Simulation summary

Calculations on tetragonal V5S4 [I4/m] with PET-OMat-S (machine-learned potential) yield a cell volume per atom of 14.2 Å3/atom. Experimentally, V5S4 (I4/m) has a volume of 14.47 Å³/atom (diffraction).

With optB88-vdW, we obtain for rhombohedral BaPd2Ga [R-3m] a cell volume per atom of 24.2 Å3/atom.

With SCAN, we obtain for rhombohedral InGa2AlAs4 [R3m] a cell volume per atom of 24.1 Å3/atom.

Calculations on monoclinic ordered In0.5Ga0.5Se [Cm] with DFT-HSE06 yield a cell volume per atom of 28.3 Å3/atom.

With DFT-PBEsol, we obtain for orthorhombic Cs2TiSe3 [Cmcm] (biaxially strained by -2% in the (010) plane) a cell volume per atom of 32.8 Å3/atom.

Calculations on La2CP3 [Imm2] with DFT-PBEsol yield a cell volume per atom of 19.2 Å3/atom.

With DFT-r2SCAN, we obtain for trigonal Ni3Co4Ge2 [P-3m1] (remark: doubtful) a cell volume per atom of 11.2 Å3/atom.

Calculations on Ba2InO3Br [P4/nmm] with PBEsol+D3(BJ) yield a cell volume per atom of 19.3 Å3/atom.

With DFT-r2SCAN, we obtain for trigonal CdSb2 [P-3m1] a cell volume per atom of 28.2 Å3/atom.

Calculations on hexagonal BaCuAs [P-6m2] with DFT-r2SCAN yield a cell volume per atom of 25.0 Å3/atom.

With r²SCAN+rVV10, we obtain for K2SnSeTe [P21/m] a cell volume per atom of 38.3 Å3/atom.

With DFT-r2SCAN, we obtain for tetragonal LiCu2VS4 [P-42m] a cell volume per atom of 21.3 Å3/atom.

Calculations on TaWS3Te [P3m1] with r²SCAN+rVV10 yield a cell volume per atom of 20.4 Å3/atom.

With DFT (LDA), we obtain for InAlPAs [Cm] a cell volume per atom of 23.5 Å3/atom.

Calculations on tetragonal YTiGe [P4/nmm] with PET-OMat-S (machine-learned potential) yield a cell volume per atom of 21.1 Å3/atom. Measurements on it find a volume of 20.85 Å³/atom (diffraction).

Calculations on tetragonal TaNi2Ag [P4/mmm] with DFT-HSE06 yield a cell volume per atom of 14.4 Å3/atom.